Computed values

| compound | space group | case | theory | remark | result | lab value |
|---|---|---|---|---|---|---|
| B2 ruthenium aluminide | No. 221 | biaxial ε∥ = +2.4%, (001) plane | DFT (LDA) | - | V/N 13.2 A^3/atom | unstrained RuAl (Pm-3m): volume 13.39 Å³/atom (diffraction) |
| bcc scandium | - | - | DFT (PBEsol) | - | V/N 23.8 A^3/atom | Sc (P63/mmc): volume 24.97 Å³/atom (diffraction) |
| La2YLuO6 (lanthanum yttrium lutetium oxide) | No. 14 | biaxial ε∥ = +2%, (001) plane | DFT (PBE) | - | longest O bond length in the first coordination shell 2.571 Å; out-of-plane strain normal to (001) -1.919 % | - |
| Mo-Ni compound Mo3Ni | No. 221 | in the unit cell of Fe3Ni | PET-OMat-S (machine-learned potential) | - | aggregate compressional wave velocity VP 8.518 km s⁻¹; shear sound speed (polycrystalline) 3.819 km s⁻¹; Debye temperature from elastic wave velocities 586.7 K | - |
| Zn2Al3 | C2/m | -1% biaxial strain in the (100) plane | DFT (PBEsol) | - | computed energy gap 0.00 eV | - |
| Mg3Cd2O5 (magnesium cadmium oxide) | No. 71 | in the unit cell of Mg3Zn2O5 | DFT (PBE) | - | VRH shear modulus G 105.5 GPa; Young's modulus (Voigt–Reuss–Hill average) 276.0 GPa | - |
| Pb3ZrTi2O9 | Pmm2 | - | DFT (PBEsol) | - | bulk modulus 99 GPa | - |
| CdZnTe2 (cadmium zinc telluride) | No. 156 | - | DFT (PBE) | - | V/N 32.8 A^3/atom | - |
| Sr3CuFe2O6 (strontium copper iron oxide) | No. 123 | +1.6% biaxial strain parallel to (001), zero out-of-plane strain | DFT (PBEsol) | doubtful | strain-induced change in total energy 5.837 meV per atom | - |
| Sn3GeS4 | No. 8 | - | rev-vdW-DF2 | doubtful: the gap is so narrow that the bands may be inverted | hole effective mass mh* harmonically averaged over directions 0.433 m₀ | - |
| rock-salt CdS | Fm-3m | - | PBE+D3+SOC | doubtful: it includes the strain energy of another functional's geometry | total energy per atom referenced to the zinc-blende (B3) structure 86.04 meV per atom | - |
| M'-LuTaO4 | P2/c | +1% uniaxial strain along [010] | HSE06@PBE | - | computed minimum direct band gap 6.373 eV | - |
| LaVRe2Si (lanthanum vanadium rhenium silicide) | No. 12 | - | DFT (PBE) | - | maximum atom-resolved spin moment 1.250 μ_B | - |
| AlBP2 | No. 187 | 1.5 GPa | DFT (LDA) | - | electronic density of states near the Fermi level (within about 0.4 eV) 0.292 states/eV per atom | - |
| Cd3Zn3SSe5 | P3m1 | - | PET-OMAD-S (machine-learned potential) | - | bulk modulus 56 GPa | - |
| MoTaN2 (molybdenum tantalum nitride) | No. 58 | - | WC | - | electronic density of states near the Fermi level (within about 0.2 eV) 0.456 states/eV per atom | - |
| Hf3CN2 | No. 12 | - | DFT (LDA) | - | electronic density of states near the Fermi level (within about 0.4 eV) 0.250 states/eV per atom | - |
| WC-type hafnium monosulfide | No. 187 | - | DFT (r2SCAN) | doubtful | electronic density of states near the Fermi level (within about 0.2 eV) 0.061 states/eV per atom | - |
| yttrium scandate (YScO3) | No. 156 | - | DFT (PBEsol) | - | electron band mass 0.95 m₀ | - |
| Cd2ZnSeTe2 | No. 156 | biaxial ε∥ = +0.75%, (0001) plane | HSE06@PBE | - | computed minimum direct band gap 1.158 eV | - |
| potassium hexafluorogermanate (K2GeF6) | No. 164 | uniaxially strained by -1.5% along [0001] | DFT (LDA) | - | V/N 12.7 A^3/atom | unstrained K2GeF6 (P-3m1): volume 14.13 Å³/atom (diffraction) |
| La-Ir compound LaIr3 | No. 166 | 8 GPa | DFT (PBEsol) | - | V/N 17.5 A^3/atom | - |
| Na2NiO2 (sodium nickel oxide) | No. 71 | uniaxially strained by +3% along [100] | DFT (r2SCAN) | - | lowest optical phonon frequency at Γ (imaginary shown as negative) 150.1 1/cm | - |
| KEuHfWO6 | No. 216 | - | DFT (PBEsol) | - | maximum atom-resolved spin moment 6.732 μ_B | - |